| compound | space group | case | experimental value | theory | remark | calculated energy gap [eV] |
|---|---|---|---|---|---|---|
| Y5CN4(11-20) slab | R-3m, #166 | 3.4 Å film | - | HISS | doubtful: the k-points may have missed a band edge, or a crossing of bands | 0.6 |
| Sn2S3 | R-3, #148 | - | Sn2S3 (Pnma): band gap 1.14 eV (powder, optical measurement) | GW (G₀W₀@HSE06) | - | 1.1 |
| VNi6In | P4/mmm, #123 | - | - | mBEEF | - | 0.0 |
| Y2FeGa6 | Fm-3m | (111) surface, 4.9 Å film | - | HSE06 hybrid DFT | - | 0.0 |
| CePd2In(10-10) slab | P63/mmc, #194 | 8.0 Å film | bulk CePd2In (P63/mmc): band gap 0 eV (a metal, no gap) | HSE12s | - | 0.0 |
| Ti2TaMo3 | - | thin (110)-oriented layer, about 9 Å thick | - | DFT (PBEsol) | - | 0.0 |
| Ni2In3 | P-3m1 | (11-20) surface, 4.4 Å film | - | HISS | - | 0.0 |
| PtAuGa2(110) slab | Pmc21, #26 | 9.3 Å film | - | r²SCAN+SOC | - | 0.0 |
| SrRh2Ga2 | I4/mmm, #139 | - | - | HISS+SOC | - | 0.0 |
| BaSr3Zn2(110) slab | P4mm, #99 | 5.5 Å film | - | HISS | - | 0.0 |
| LiO2Cl | P42/ncm, #138 | ultrathin sheet, 2 layers | - | GW (G₀W₀@PBEsol) | doubtful | 6.6 |
| FePtNi | - | (100) film, about 8 Å thick (on the ordered crystal's own axes), with Mn for the outermost Fe | - | HSE06 hybrid DFT | - | 0.0 |
| SnPtSSe3 | Cm | sheet, 1 layer | - | r²SCAN+D3(BJ) | - | 1.1 |
| SiGeC2 | Cm, #8 | - | - | r2SCAN meta-GGA | - | 2.5 |
| NaAcPo2 | R-3m, #166 | - | - | HSE03 | - | 1.9 |
| Ba6Mg2In(010) slab | Fmmm, #69 | 14.9 Å film | - | HSE06 hybrid DFT | - | 0.0 |
| RbMgCrBr6 | - | (11-20) film, about 10 Å thick | - | HSE06 hybrid DFT | - | 2.4 |
| Ir2In3 | - | thin (0001)-oriented layer, about 11 Å thick, with Zn for the outermost In | - | HISS | - | 0.0 |
| VZnGa2 | I-4m2 | (100) surface, 9.1 Å film | - | HSE06 hybrid DFT | - | 0.0 |
| Hf2GaN(11-20) slab | R-3m, #166 | 9.5 Å film | - | optB86b-vdW | - | 0.0 |
| Rb4Al3In3 | Imm2, #44 | - | - | HSE06 hybrid DFT | - | 0.3 |
| Mg4NiRhCo2Sb4 | I222 | - | - | HISS | - | 0.0 |
| Mg2Cd2STe3 | Cm | (010) surface, 6.7 Å film | - | HSE06 hybrid DFT | - | 2.8 |
| double perovskite Sc2MnNiO6(010) slab | - | 10.7 Å film | - | HISS | not the ground state | 3.3 |